[SevenNet-0 (machine-learned potential)] CrBaP2O7 [P-1, triclinic]: V/N = 13.8 Å3/atom; vs observed: volume = 13.11 Å³/atom (diffraction)
[HSE06] Sb2OS2 [Cmc21]: V/N = 22.2 Å3/atom; vs observed: Sb2OS2 (P-1): volume = 22.01 Å³/atom (diffraction)
[mBEEF] BaSnF6 [R-3m]: V/N = 15.6 Å3/atom
[rev-vdW-DF2] tetragonal BiOCl [P4/nmm]: V/N = 18.8 Å3/atom; vs observed: volume = 18.49 Å³/atom (293 K, diffraction)
[PET-MAD-S 1.6 (machine-learned potential)] Tl2Ag2S3Se [P1, triclinic]: V/N = 26.4 Å3/atom
[PET-OMAD-S (machine-learned potential)] Ga3ZnCa [I-4m2, tetragonal]: V/N = 18.8 Å3/atom
[r2SCAN] α-PbO2-type GeO2 [Pbcn, orthorhombic]: V/N = 9.2 Å3/atom; vs observed: GeO2 (P42/mnm): volume = 9.23 Å³/atom (diffraction)
[r2SCAN] BiAlNi2Ti2 [I-42d, tetragonal]: V/N = 16.9 Å3/atom
[optB88-vdW] Nb2Mg3CaN6 [P1, triclinic]: V/N = 13.4 Å3/atom
[r2SCAN] Ni4Pt3Co [C2, monoclinic]: V/N = 12.6 Å3/atom
[r²SCAN+D3(BJ)-ATM+SOC] MoTiHf2N2 [Amm2, orthorhombic]: V/N = 13.6 Å3/atom
[GFN1-xTB (tight binding)] B3AlNAs2P [Amm2, orthorhombic]: V/N = 12.6 Å3/atom
[r2SCAN] Ni2La2Ca [Cmmm, orthorhombic]: V/N = 26.7 Å3/atom
[SevenNet-0 (machine-learned potential)] Rh2CoFeTi8 [I4/mmm, tetragonal]: V/N = 15.0 Å3/atom
[r2SCAN] Nb2TiGe2 [P4/mbm, tetragonal]: V/N = 16.4 Å3/atom
[GAM] Rb2NiH4 [I4/mmm]: V/N = 21.0 Å3/atom
[PBEsol] Al8Cu3Ag2 [Cmmm, orthorhombic]: V/N = 16.0 Å3/atom
[BEEF-vdW] Co4Si3Ge [Cm]: V/N = 12.3 Å3/atom
[PBEsol] Hf3O [P6322, hexagonal]: V/N = 16.8 Å3/atom
[PBEsol] CoCuS2 [R-3m, rhombohedral]: V/N = 15.5 Å3/atom
[HSE06] Rb6Te5Se [P31m, trigonal]: V/N = 47.1 Å3/atom
[PBEsol] InGa3AsBiSb2 [Fmm2, orthorhombic]: V/N = 29.2 Å3/atom
[N12] NiLa2N2 [Fmmm, orthorhombic]: V/N = 16.5 Å3/atom
[PBEsol] BaSr2Zn3O6 [C2]: V/N = 15.5 Å3/atom
[SevenNet-0 (machine-learned potential)] TlF [Pmmn, orthorhombic] (remark: doubtful: it relaxed to a cell whose proportions differ from the given one's by over 8%): V/N = 25.0 Å3/atom; vs observed: TlF (Pma2): volume = 21.63 Å³/atom (diffraction)
[r2SCAN] SrCoZnP [P4/nmm]: V/N = 20.0 Å3/atom
[MACE-MPA-0 (machine-learned potential)] VOs [Pm-3m]: V/N = 13.6 Å3/atom
[MACE-MPA-0 (machine-learned potential)] Sn2Sc6O [Fm-3m, cubic]: V/N = 20.4 Å3/atom
[r2SCAN] Mo2MgCaO8 [P2, monoclinic]: V/N = 11.9 Å3/atom
[r2SCAN] Ba4Ir2AlGa [Pm]: V/N = 37.5 Å3/atom
[PET-MAD-S 1.6 (machine-learned potential)] ordered Hf0.5Zr0.5O2 [I41/amd, tetragonal]: V/N = 10.8 Å3/atom
[PBEsol] Co2Fe3Mn9Ge2 [Pm, monoclinic] (remark: doubtful): V/N = 11.1 Å3/atom